First-principles data

Cd1 Hg1 Te3 Zn1 in Imm2, (001) plane strained biaxially by -3%
functional: GLLB-SC
m_e*: 0.05 mₑ

Bi1 Te1 in Fm-3m
functional: PBEsol
mean density of states in a window of roughly ±0.2 eV centred on E_F: 0.822 states/eV per atom

Au1 Bi2 Ni1 Sn6 in C2
functional: rev-vdW-DF2
mean density of states in a window of roughly ±0.2 eV centred on E_F: 0.458 states/eV per atom

Ba3 O7 Ru2 in I4/mmm
functional: SevenNet-0 (machine-learned potential)
second-order elastic constant C44: 36.54 GPa
VRH Poisson's ratio: 0.326
v_L (polycrystal): 4.730 km s⁻¹
aggregate shear-wave velocity V_S: 2.403 km s⁻¹
Θ_D (elastic): 325.3 K

Co5 Fe4 Ni1 in P4/mmm, uniaxial strain ε = +3% along [100]
functional: PET-OMat-S (machine-learned potential)
V/N: 11.4 Å³ per atom

N2 Sr1 Zr1 in R-3m, (0001) plane strained biaxially by -1.6%
functional: PET-MAD-S 1.6 (machine-learned potential)
V/N: 14.2 Å³ per atom

L10 NiFe in P4/mmm, -4.5% biaxial strain in the (001) plane
functional: r2SCAN
V/N: 10.6 Å³ per atom
expt.: unstrained NiFe (P4/mmm): volume = 11.49 Å³/atom (diffraction)

Hf1 N3 Ta1 Ti1 in P-3m1, P-3m1 configuration, 0% heteroatomic pairs
functional: r2SCAN
V/N: 10.6 Å³ per atom